- MnTe2 (space group Cmcm), C_i^×, supercell size: 24 atoms: r2SCAN+rVV10 density of states within about 0.4 eV of the Fermi energy 0.303 states/eV per atom, spin polarization near E_F -3.33 %, net spin magnetisation per cell 0.162 Bohr magnetons, largest atomic spin magnetic moment 3.765 Bohr magnetons
- Mo3MnGa2C2 (space group P3m1): PBEsol+DMFT largest local d moment surviving at long times in the paramagnet 1.816 Bohr magnetons, largest unscreened (instantaneous) d-shell local moment 2.556 Bohr magnetons
- Y2Zr2O7 (space group C2/m), (010) surface, 14.1 Å film: DFT-LDA (remark: doubtful: it includes the strain energy of another functional's geometry) surface energy per unit area 1.42 J/m^2
- La3SnSb2 (space group Immm), V_Sn^×, pure-element reservoirs, 30-atom supercell: r2SCAN meta-GGA defect formation enthalpy ΔH_f 1.00 eV
- Sn3Ge9Si2 (space group P1), V_Ge^× (site 2 of 9), supercell size: 28 atoms: DFT (PBEsol) density of states within about 0.4 eV of the Fermi energy 0.225 states/eV per atom
- BaTeO4 (001) (space group P21/c), 20.3 Å thick layer: LAK calculated smallest direct gap 3.259 eV
- Ru4RhAl5 (space group P4/mmm): DFT (PBEsol) frequency of the lowest Γ-point optical mode (negative values denote imaginary frequencies) 85.99 cm^-1
- SrScAs (100) (space group I4/mmm), 6.6 Å thick layer: HSE06 hybrid DFT (remark: doubtful: it includes the strain energy of another functional's geometry) surface energy per unit area 0.78 J/m^2
- CdHg5Te6 (space group P1), Hg_Te^× (site 6 of 6), pure-element reservoirs, 24-atom supercell: DFT (PBEsol) defect formation enthalpy ΔH_f 1.30 eV
- NiTe (11-20) (space group R3m), 20.7 Å thick layer: HSE06 hybrid DFT density of states within about 0.2 eV of the Fermi energy 0.284 states/eV per atom
- MgCu2SiSe4 (space group I-42m): DFT (PBEsol) average volume per atom 21.6 Å³ per atom; vs experimental value: MgCu2SiSe4 (Pmn21): volume = 21.98 Å³/atom (293 K, diffraction)
- delta′-Ti2N (space group I41/amd), Y_Ti, substituted fraction x = 1/20: HSE06 hybrid DFT substitution energy E_sub 1.71 eV
- MoPt2 (001) (space group Immm), 8.3 Å thick layer: DFT-LDA surface energy per unit area 3.08 J/m^2
- Ba3PbCu4Te8 (space group I4mm): r2SCAN meta-GGA formation energy per atom -0.86 eV atom⁻¹
- TiNi2Al (space group Fm-3m), Pb substituting for Al, 1 in 8: SevenNet-l3i5 (machine-learned potential) substitution energy E_sub 2.02 eV
- NiGa3 (space group P42/mnm): PBEsol+DMFT largest local d moment surviving at long times in the paramagnet 0.048 Bohr magnetons, largest unscreened (instantaneous) d-shell local moment 0.968 Bohr magnetons, quasiparticle mass enhancement 1.081